DFT results

[rVV10] hcp Ar (remark: doubtful): hole mass (harmonic mean over directions) = 2.534 m_e
[HSE] InRu2Ta [Fm-3m] (remark: doubtful): calculated smallest direct gap = 0.462 eV
[PBEsol+D3] Pb2CaNAs [P4/mmm]: density of states within about 0.2 eV of the Fermi level = 0.389 states/eV per atom
[GGA-PBEsol] Mn3Tl2Se4 [Fmmm] (remark: not the ground state): density = 7.625 g/cm³, mean distance to the nearest neighbour = 2.589 Å, lattice constant a = 5.916 Å, lattice constant b = 10.47 Å, lattice constant c = 12.51 Å, mean distance from the Mn site to its 4 nearest neighbours = 2.419 Å
[r²SCAN] CdK4Cl6 [R-3c], -3% equibiaxial strain in (0001): energy relative to the unstrained cell = 7.554 meV/atom, mean in-plane stress, positive in tension = -1.328 GPa
[HSE] C3H9Br2IS [C2/c], at 4 GPa: calculated smallest direct gap = 3.396 eV
[MS1] MgTe2O5 [C2/c]: volume = 14 Å³ per atom [experiment: MgTe2O5 (Pbcn): volume = 14.44 Å³/atom (295 K, diffraction)]
[HSE12] CuMn2NbO6 [R3]: transverse speed of sound in a polycrystal = 2.929 km/s, elastic Debye temperature = 439.9 K
[HSE] Rb2CsAsO4 [I-42m], in the CsK2AsO4 lattice: calculated smallest direct gap = 5.356 eV
[GGA-PBEsol] SnGe2SiSe8 [P-4]: onset of strong absorption (10 per μm) = 1.982 eV, reflectance at 589 nm = 36.91 %, refractive index at 589 nm = 3.898, extinction coefficient at 589 nm = 0.850, refractive index at 193 nm = 1.782, extinction coefficient at 193 nm = 2.002
[PET-OMat-S (machine-learned potential)] La4GeAsSe2 [P2/m]: volume = 30 Å³ per atom
[HSE] Hg3Zn3Se5Te [C2/m], in the Zn3Sn3Se5Te lattice: calculated band gap = 0.0 eV
[DFT-LDA] C4H8N12Se6 [P21/c] (remark: doubtful: the gap is so narrow that the bands may be crossed or inverted): calculated band gap = 0.0 eV
[r²SCAN] Cu11Ir [P-62m]: calculated band gap = 0.0 eV
[PET-MAD-S 1.6 (machine-learned potential)] PdMg2H4 [I4/mmm]: shear modulus (Hill average) = 47.18 GPa, Young's modulus (Hill average) = 116.1 GPa, elastic constant C11 = 131.6 GPa, elastic constant C12 = 62.67 GPa, elastic constant C13 = 17.92 GPa, elastic constant C33 = 184.6 GPa
[r2SCAN+rVV10] TaFeBa2O6 [P4/mmm] (remark: not the ground state): net magnetic moment = 0.5 μB per atom
[HSE12s+SOC] SnZnBa2 [Imm2] (remark: doubtful): density of states within about 0.2 eV of the Fermi level = 0.702 states/eV per atom
[GGA-PBEsol] K2LiSb [Cmcm]: volume = 34 Å³ per atom
[DFT-LDA] Ta2P [I4/mcm]: density of states within about 0.2 eV of the Fermi level = 0.715 states/eV per atom
[GGA-PBEsol] Si [C2/m], +3.6% equibiaxial strain in (010): volume = 22 Å³ per atom [experiment: unstrained Si (Fd-3m): volume = 20.02 Å³/atom (298 K, diffraction)]
[MACE-MPA-0 (machine-learned potential)] BiSc2S [R-3m]: bulk modulus = 76 GPa
[SCAN] AlB6As7 [R3]: formation energy = -0.1 eV per atom
[HSE] SnAlAuSe4 [I-4]: mean electron effective mass = 0.16 electron masses
[r²SCAN] Ca2GeSb2 [Cmc21]: hole mass (harmonic mean over directions) = 0.264 m_e